formula & space group & system & functional & remark & top zone-centre optical mode [1/cm] & measured \\
\hline
Mg2ScTaO6 & No. 146 & - & DFT-PBEsol & without LO-TO splitting & 778 & - \\
La2MnAlO6 & No. 123 & - & MACE-MPA-0 (machine-learned potential) & without LO-TO splitting & 596 & - \\
IrCr2SbO8 & No. 65 & - & MACE-MPA-0 (machine-learned potential) & without LO-TO splitting & 725 & - \\
TiVNb16 & No. 12 & - & MACE-MPA-0 (machine-learned potential) & without LO-TO splitting & 187 & - \\
Ga7P5Sb2 & R3m & - & SevenNet-0 (machine-learned potential) & without LO-TO splitting & 340 & - \\
TaW3Co8 & No. 115 & - & SevenNet-l3i5 (machine-learned potential) & without LO-TO splitting & 362 & - \\
MgYAu2 & Amm2 & - & DFT-PBEsol & without LO-TO splitting & 198 & - \\
Co2VGeSi2 & P4/mmm & - & MACE-MPA-0 (machine-learned potential) & without LO-TO splitting & 312 & - \\
tetragonal CHN & I4mm & - & HSE06+D3 & without LO-TO splitting & 3207 & - \\
Sc3ZnO & No. 63 & - & DFT-PBEsol & without LO-TO splitting & 409 & - \\
zinc-blende mercury selenide & - & cell parameters taken from CdSe & DFT-r2SCAN & without LO-TO splitting & 124 & unstrained HgSe (F-43m): highest zone-centre phonon = 132 cm⁻¹ (far-infrared reflectivity) \\
Cs2PtTe2 & No. 71 & - & MACE-MPA-0 (machine-learned potential) & without LO-TO splitting & 172 & - \\
hcp copper & - & - & MACE-MPA-0 (machine-learned potential) & without LO-TO splitting & 236 & - \\
Na3ClBr2 & No. 164 & - & HSEsol+SOC & without LO-TO splitting & 217 & - \\
HgCd3S3Te & R3m & - & Stillinger-Weber (force field) & without LO-TO splitting & 371 & - \\
Mg3Au4Al & No. 139 & - & DFT-PBEsol & without LO-TO splitting & 286 & - \\
TiVPb2S8 & No. 164 & - & rVV10 & without LO-TO splitting & 300 & - \\
MgZn4SeTe4 & R3m & - & PET-OMat-S+D3(BJ) (machine-learned potential) & without LO-TO splitting & 302 & - \\
tetrataenite (NiFe) & - & uniaxial strain ∥ [110]: +2.25% & vdW-DF2 & without LO-TO splitting & 252 & - \\
Ca2AuGaSe4 & No. 121 & - & PET-MAD-S 1.6 (machine-learned potential) & without LO-TO splitting & 232 & - \\
TiAgAl & No. 194 & - & optB88-vdW & without LO-TO splitting & 295 & - \\
InGa3As3Sb & No. 156 & - & PET-MAD-S 1.6 (machine-learned potential) & without LO-TO splitting & 261 & - \\
Ge2S3Se & No. 8 & - & rVV10 & without LO-TO splitting & 403 & - \\
Ta5Au & C2/m & - & DFT-PBEsol & without LO-TO splitting & 181 & - \\